Computed values

| crystal | symmetry | system | measured | functional | remark | result |
|---|---|---|---|---|---|---|
| rock-salt zirconium nitride | - | (001) facet, slab thickness = 9.2 Å | ZrN (Fm-3m): work function = 3.9 eV | LDA | - | E_vac − EF 2.6 eV |
| trigonal Al2GaInN4 | P3m1 | - | - | r²SCAN | - | calculated largest eigenvalue gap in the neighborhood of the Fermi level 1.671 eV; calculated E_LUMO − E_HOMO 1.671 eV |
| rhombohedral AlBNP | R3m | neutral Al-on-P antisite, 28-atom cell, μi = μi(pure element) | - | optB88-vdW | doubtful: it includes the strain energy of another functional's geometry | energy of formation 4.1 eV |
| orthorhombic ZnHgCdTe3 | Imm2 | - | - | PET-MAD-S 1.6 (machine-learned potential) | - | compression modulus 41 GPa |
| trigonal ZrHfS2Se2 | P3m1 | P at the Se position (next to 3 Hf), 1 of 8 replaced | - | HSEsol | doubtful | total magnetic moment per cell 0.000 μ_B; maximum spin magnetic moment on a single atom 0.000 μ_B |
| B2 CuY | - | neutral Cu-on-Y antisite, 32-atom supercell, Y-rich conditions | - | GGA-PBEsol | - | energy of formation 2.0 eV |
| WSSe | P3m1 | sheet, 1 layer | - | r2SCAN+D3(BJ) | - | average nearest-neighbor distance 2.451 Å; geometric thickness (center to center of the outermost atoms) 3.228 Å; unit-cell edge length a 3.236 Å |
| tetragonal MoWGe2Si2 | P4mm | (110) facet, slab thickness = 7.0 Å | - | GGA-PBEsol | doubtful: it includes the strain energy of another functional's geometry | γ_surf 2.2 J/m² |
| monoclinic ReMoS4 | Cm | nanosheet, 2-layer | - | GGA-PBE | - | E_vac − EF 4.4 eV |
| tetrataenite (FeNi) | - | (110) facet, slab thickness = 5.2 Å | - | PET-OMat-S (machine-learned potential) | - | γ_surf 2.5 J/m² |
| Y3Ag2 | P4/mbm | - | - | MACE-MPA-0 (machine-learned potential) | - | formation energy per atom -0.2 eV per atom |
| Li2AuGe | F-43m | neutral Li vacancy (next to 4 Au and 4 Li), 32-atom cell | - | PBE+D3(BJ) | - | electronic density of states near the Fermi level (within about 0.4 eV) 0.268 states/eV per atom |
| Pt4Se5Te3 | P3m1 | Bi substituting for Se (site 3 of 5), 20% Bi | - | r2SCAN+D3(BJ) | - | unit-cell edge length a 3.910 Å; c 20.45 Å; mean distance between the dopant and its 3 nearest neighbours 2.726 Å; change in average atomic volume 1.648 % |
| tetragonal WGe2 (tungsten digermanide) | I4/mmm | - | - | WC | - | electronic density of states near the Fermi level (within about 0.4 eV) 0.294 states/eV per atom |
| tetragonal Pb3Mg4Ba2Sb | P-4m2 | - | - | PET-OMat-S (machine-learned potential) | - | formation energy per atom -0.4 eV per atom |
| monoclinic WTi3CN | C2 | - | - | GGA-PBE | - | electronic density of states near the Fermi level (within about 0.4 eV) 0.510 states/eV per atom |
| 3R-copper indium oxide | - | Hg at the In position, 1 of 7 replaced | - | GGA-PBEsol | doubtful | total magnetic moment per cell 1 μ_B |
| rhombohedral CdCl2 (cadmium chloride) | R-3m | nanosheet, 4-layer | - | LDA | - | EA 4.4 eV |
| SnSiGe2S4Se4 | Pm | neutral Sn-on-S antisite (next to 2 Ge and 1 Si), 24-atom cell, from the pure elements | - | r2SCAN+D3(BJ) | - | energy of formation 0.8 eV |
| BaAg2As2 | I4/mmm | - | - | PET-MAD-S 1.6 (machine-learned potential) | - | formation energy per atom -0.6 eV per atom |
| PdNi2 | P-3m1 | (10-10) surface, 11.4 Å film | - | r²SCAN | - | net spin moment 0.6 Bohr magnetons per atom |
| tetragonal AuCsBr3 perovskite | I4/mmm | Se at the Br position (5-fold site), 1 of 18 replaced | - | r²SCAN | - | unit-cell edge length a 7.825 Å; c 11.46 Å; average distance from the impurity site to its closest neighbour 2.354 Å; change in average atomic volume 0.402 % |
| trigonal Nb2C (diniobium carbide) | P-3m1 | neutral C vacancy, supercell size: 27 atoms | - | GGA-PBE | - | avg. 1NN radial relaxation around the defect (+ outward, − inward) 0.061 Å; maximum change in position of a host atom 0.062 Å |
| orthorhombic Sn2Ag2Li2Sb3As | Fmm2 | - | - | GGA-PBE | - | D_calc 5.537 g/cm³; average nearest-neighbor distance 2.719 Å; unit-cell edge length a 9.257 Å; b-axis lattice constant 9.419 Å; c 12.48 Å; average distance between Sb and its 6 nearest neighbours 2.884 Å |
| LiAlO2 | P41212 | (001) surface, 7.8 Å film | - | GGA-PBEsol | - | γ_surf 1.7 J/m² |
| monoclinic Bi3SbTe6 | Cm | nanosheet, 2-layer | - | HSE | - | EA 4.3 eV |
| orthorhombic AlGaInP3 | Imm2 | neutral P vacancy (next to 2 Al and 2 Ga), supercell size: 30 atoms | - | GGA-PBEsol | - | avg. 1NN radial relaxation around the defect (+ outward, − inward) -0.195 Å; maximum change in position of a host atom 0.234 Å |
| monoclinic MoTi3Si2C6 | C2 | - | - | r²SCAN | - | electronic density of states near the Fermi level (within about 0.4 eV) 0.433 states/eV per atom |
| wurtzite GaN | P63mc | (10-10) surface, 8.3 Å film | electron affinity = 4.06 eV ((10-10) face, scanning tunnelling spectroscopy in vacuum) | LDA | - | EA 4.3 eV |
| TiVO4 | Pnc2 | - | - | HSEsol | - | net spin moment 0.2 Bohr magnetons per atom |
| orthorhombic PdNiSi2 | Pmn21 | (100) facet, slab thickness = 5.1 Å | - | AM05 | - | E_vac − EF 4.4 eV |
| monoclinic B2NP | Cm | O at the N position (site 1 of 3), 1 of 8 replaced | - | r²SCAN | - | calculated E_LUMO − E_HOMO 0.000 eV |